Calculated properties

PET-OMat-S (machine-learned potential) predicts that AgIr2CuAl4 (P4mm) has a second-order elastic constant C44 of 32.52 GPa, a νH of 0.356, a longitudinal sound velocity vl (polycrystalline) of 4.496 km/s, a S-wave velocity of the polycrystalline material of 2.128 km/s and a Debye temperature (elastic) of 293.1 K.
rSCAN predicts that BC8 elemental silicon has an atomic volume of 18.4 Å^3/atom. In the lab, it shows a volume of 18.26 Å³/atom (diffraction).
r²SCAN+D3(BJ)-ATM predicts that MgB2Se2S2 (Cm) has a direction-averaged optical dielectric constant of 5.473 and a directionally averaged long-wavelength refractive index of 2.339.
LDA predicts that BaCo2Si2 (I4/mmm) (remark: doubtful: it includes the strain energy of another functional's geometry) has an enthalpy of formation of -0.54 eV per atom.
PBEsol gives ordered Ga0.4Al0.6P0.4As0.6 (R3m) an atomic volume of 21.8 Å^3/atom.
PBEsol gives Pb2LaNbO6 (I4/m) an enthalpy of formation of -2.25 eV per atom.
LDA predicts that Hf3Pd2 (I4/mmm) has a N(E) within ~0.4 eV of EF of 0.867 states/eV per atom.
HSE06 predicts that ordered Cs0.5Na0.5AgSe (P-3m1) has an atomic volume of 27.2 Å^3/atom.
PBEsol predicts that scheelite-type CaMoO4 (I41/a) (+2% uniaxial strain along [001]) has a static dielectric constant of 11.9. Experimentally, unstrained CaMoO4 (I41/a) has a static permittivity of 10.79.
HSE06 predicts that CuYGe (P63mc) has a computed electronic band gap of 0.00 eV.
rSCAN gives Ag2CdGeSeTe3 (Cm) (remark: doubtful: it includes the strain energy of another functional's geometry) an enthalpy of formation of -0.24 eV per atom.
HISS gives ordered Cd0.25Hg0.25Zn0.5S (R3m) a computed electronic band gap of 2.08 eV.